Computed values

formula	symmetry	system	measured	method	remark	result
SnZrSe2S2	P2/m, No. 10	2:2 superlattice	-	PBE+D3(BJ)	-	volume 23.8 Å³/atom
SnHfH4	R-3m, No. 166	-	-	DFT-PBEsol	-	formation energy -0.02 eV/atom
Mn2SbAs	P-3m1	2 + 2 superlattice	-	MACE-MPA-0 (machine-learned potential)	-	volume 18.1 Å³/atom
Li2SrNb2O7	I4/mmm	-	a = 3.958, c = 18.011 Å (diffraction)	DFT-PBEsol	-	lattice constant a 3.947 Å; lattice constant c 17.99 Å; density 4.731 g/cm³; mean distance to the nearest neighbour 2.026 Å; mean distance from Nb to its 6 nearest neighbours 1.980 Å
InScO3	P-3m1, No. 164	2:2 superlattice	-	DFT-PBEsol	doubtful	hole mass (harmonic mean over directions) 1.898 m_e
InGaS2	-	sheet	-	rVV10	doubtful	ionization potential 6.62 eV
TiZrSr2O6	P4/mmm, No. 123	2:2 superlattice	-	DFT-PBEsol	-	calculated band gap 1.81 eV
PtZrGe	F-43m, No. 216	-	-	PET-OMat-S (machine-learned potential)	-	formation energy -1.01 eV/atom
Ti4CN3	Cmmm, No. 65	-	-	DFT-PBEsol	-	density of states within about 0.4 eV of the Fermi level 0.356 states/eV per atom
SnGeO4	Cmmm, No. 65	1:1 superlattice	-	DFT-PBEsol	-	volume 10.8 Å³/atom
WMoZr2N4	P-6m2, No. 187	2:2 superlattice	-	DFT-PBE	-	calculated band gap 0.00 eV
Al2Fe4WV	P4/mmm, No. 123	1:1 superlattice	-	DFT (LDA)	-	largest spin moment on one atom 0.000 μB
WS2	-	2D sheet, 180°-twisted bilayer, S-on-S stacking	-	HSE06@PBE	-	electron affinity 3.52 eV
HfSTe	-	2D sheet, bilayer, parallel stacking, Te over S	-	DFT (LDA)	doubtful	work function 5.02 eV
PtSe2	-	sheet, two layers, parallel, Se over Se	-	DFT (LDA)	-	ionization potential 5.55 eV
FeMgS2O8	C2/m, No. 12	1:1 superlattice	-	MACE-MPA-0 (machine-learned potential)	-	volume 12.1 Å³/atom
InMn3C	Pm-3m, No. 221	-	-	DFT (r2SCAN)	-	density of states within about 0.4 eV of the Fermi level 0.645 states/eV per atom; spin polarisation near the Fermi level -17.83 %; largest spin moment on one atom 2.873 μB
HfZrTaNbS8	P2/m	1 + 1 superlattice	-	PBE+D3(BJ)	-	mean distance from Ta to its 6 nearest neighbours 2.473 Å; mean distance from Nb to its 6 nearest neighbours 2.482 Å
Pt2PdFe	P4/mmm, No. 123	-	-	WC	-	magnetic moment 1.10 μB/atom
In2SeS	-	2D sheet, 2L, θ = 180°, S atop In	-	PBE+D3(BJ)	-	lattice constant a 3.947 Å; mean distance to the nearest neighbour 2.596 Å; height between the outermost atoms 13.53 Å; spacing of the two layers' centres 8.247 Å
TiHfPb2N4	Pmc2_1, No. 26	2:2 superlattice	-	DFT-PBEsol	-	electron effective mass 0.49 m_e
Al2In2SbAsP2	Pmm2, No. 25	2:2 superlattice	-	TPSS	doubtful: it includes the strain energy of another functional's geometry	formation energy -0.27 eV/atom
GaSe	-	2D sheet	-	DFT (r2SCAN)	-	calculated smallest direct gap 2.650 eV
Ga2Ag2SeSTe2	P3m1, No. 156	1:1 superlattice	-	DFT-PBE	doubtful: it includes the strain energy of another functional's geometry	formation energy -0.11 eV/atom